When neutral V(As) (site 1 of 2) in Al7P5As2 (space group R3m) (56-atom host supercell) is calculated with MS0, the computed gap between filled and empty levels is 0.000 eV.
We ran GGA-PBEsol on the (100) face of cobalt diselenide (space group C2/m) (film thickness 8.8 Å) and found that its work function is 5.13 eV.
When the (100) surface of RbSnCl3 (space group P21/m) (5.5 Å film) is calculated with HSEsol, the computed smallest direct gap is 4.577 eV.
We ran r²SCAN on CaSnN2 (space group R-3m) and found that its computed band gap is 2.13 eV. When it is measured, the band gap is 2.3 eV (UV-vis diffuse reflectance).
We ran GGA-PBEsol on the (100) surface of beta-MoGe2 (space group I4/mmm) (9.9 Å film) and found that its surface energy is 2.21 J/m2.
When Cd(Ag) (site 1 of 3) in intermetallic Ag2Cu (space group P-3m1) (1 in every 24 substituted) is calculated with r2SCAN+SOC (remark: doubtful: it includes the strain energy of another functional's geometry), the substitution energy is -0.20 eV.
When a sheet of SnI2 (space group C2/m) (2 layers) is calculated with MGGAC, the ionization energy is 6.15 eV. Experiment gives SnI2 (C2/m) an ionisation energy of 5.64 eV (film, UPS).
When the (101) face of La2Ta2O5Se2 (space group I4/mmm) (film thickness 8.0 Å) is calculated with GGA-PBEsol, the surface energy is 0.67 J/m2.
When Se(Te) (site 3 of 3) in Hf4S5Te3 (space group Pm) (1 in every 6 substituted) is calculated with r2SCAN+D3(BJ) (remark: doubtful: it includes the strain energy of another functional's geometry), the substitution energy is -0.83 eV.
When the (100) face of intermetallic Ba2In3Bi2 (space group C2/m) (film thickness 17.3 Å) is calculated with HSE (remark: doubtful: it includes the strain energy of another functional's geometry), the surface energy is 0.35 J/m2.
We ran GGA-PBEsol on Pt(Na) in rubidium sodium sulfide (RbNaS) (space group P4/nmm) (1 in every 8 substituted) and found that its computed widest gap near the Fermi level is 1.666 eV and its computed gap between filled and empty levels is 0.098 eV.
We ran vdW-DF-cx on Cr(Ru) (site 1 of 2) in lead tin ruthenium oxide (PbSnRu2O6) (space group R3) (1 in every 6 substituted) (remark: doubtful: the run may have ended in a false, metastable or unconverged electronic or spin state) and found that its density of states within about 0.4 eV of the Fermi level is 0.680 states/eV per atom, its spin polarisation near the Fermi level is -14.18 %, its net spin moment of the cell is 3.076 μB and its largest spin moment on one atom is 0.598 μB.
When intermetallic Ca6ZnGa (space group I4/mmm) is calculated with r²SCAN, the lattice constant a is 5.296 Å, the lattice constant c is 18.97 Å, the density is 2.344 g/cm³, the mean distance to the nearest neighbour is 3.314 Å and the shortest distance between two atoms is 3.170 Å.
When Nb3Si5C8 (space group P3m1) is calculated with MS0, the density of states within about 0.4 eV of the Fermi level is 0.317 states/eV per atom.
When the (110) face of intermetallic RuRhAl2 (space group Fm-3m) (film thickness 4.2 Å) is calculated with GGA-PBEsol, the computed band gap is 0.00 eV.
When the (100) face of yttrium scandium nitride (Y2Sc5N7) (space group C2/m) (film thickness 10.2 Å) is calculated with HSE, the electron affinity is 1.86 eV.
When Al2TeSSe (space group Cc) is calculated with HSE, the computed band gap is 3.34 eV.
When the (001) face of orthorhombic UB2C (film thickness 4.1 Å) is calculated with r²SCAN, the density of states within about 0.2 eV of the Fermi level is 1.083 states/eV per atom.
When neutral V(Mg) (next to 1 Ga, 10 Mg and 1 Zn) in intermetallic Mg14ZnGa (space group P-6m2) (48-atom host supercell) is calculated with r²SCAN, the mean outward shift of the defect site's first shell of neighbours is -0.048 Å and the largest shift of a host atom is 0.155 Å.
We ran PBEsol+DMFT on intermetallic CoCu3 (space group C2/m) and found that its largest lasting moment of a d shell in the paramagnet is 1.106 μB, its largest instantaneous moment of a d shell is 1.647 μB and its mass enhancement of the quasiparticles is 2.984.
When the (100) face of Cd5S2Se3 (space group Imm2) (film thickness 8.5 Å) is calculated with HSEsol, the computed smallest direct gap is 2.305 eV.
When the (100) face of intermetallic LaRhSn3 (space group I4mm) (film thickness 7.1 Å) is calculated with HSE (remark: doubtful: it includes the strain energy of another functional's geometry), the surface energy is 0.86 J/m2.
When Br substituting for Te in ScPd5Te (space group P4/mmm) (1 in 4) is calculated with LDA, the density of states within about 0.4 eV of the Fermi level is 0.414 states/eV per atom.
We ran r2SCAN+SOC on Cd substituting for Ca in Ba2CaBiO6 (space group R-3) (1 in 4) and found that its density of states within about 0.4 eV of the Fermi level is 0.823 states/eV per atom.
We ran GGA-PBEsol on a sheet of TaSn2S6 (space group C2/m) (1 layer) and found that its work function is 5.54 eV.
When a neutral Sc-on-Y antisite (site 1 of 2) in Y3Sc2InN6 (space group P2/m) (24-atom cell) is calculated with sX-LDA, the computed widest gap near the Fermi level is 1.140 eV and the computed gap between filled and empty levels is 1.140 eV.
When Zr3SiO (space group Cmcm) is calculated with r2SCAN+SOC, the density of states within about 0.2 eV of the Fermi level is 0.327 states/eV per atom.
We ran r²SCAN on Pt(Pd) (site 2 of 2) in intermetallic HfFePd6 (space group P63/mmc) (1 in every 24 substituted) and found that its lattice constant a is 5.578 Å, its lattice constant c is 9.011 Å, its mean distance from the doped site to its 12 nearest neighbours is 2.777 Å and its change in volume per atom is 0.084 %.
When Li(Rh) in B2 rhodium aluminide (space group Pm-3m) (1 in every 32 substituted) is calculated with r²SCAN, the lattice constant a is 2.978 Å, the mean distance from the doped site to its 8 nearest neighbours is 2.565 Å and the change in volume per atom is 0.010 %.
We ran vdW-DF on neutral Ga(i) in Ga8Te3SeS4 (space group P1) (32-atom cell, μ_i = μ_i(pure element)) (remark: doubtful: it includes the strain energy of another functional's geometry) and found that its defect formation energy is 1.62 eV.
When W(Ta) (site 1 of 3) in tantalum vanadium carbide (Ta6VC7) (space group R-3m) (with 5.56% tungsten) is calculated with r²SCAN, the lattice constant a is 3.132 Å, the lattice constant c is 53.31 Å, the mean distance from the doped site to its 6 nearest neighbours is 2.218 Å and the change in volume per atom is -0.334 %.
When the (100) surface of Cs2PdHgCl6 (space group I4/mmm) (14.8 Å film) is calculated with HSE, the computed smallest direct gap is 2.788 eV.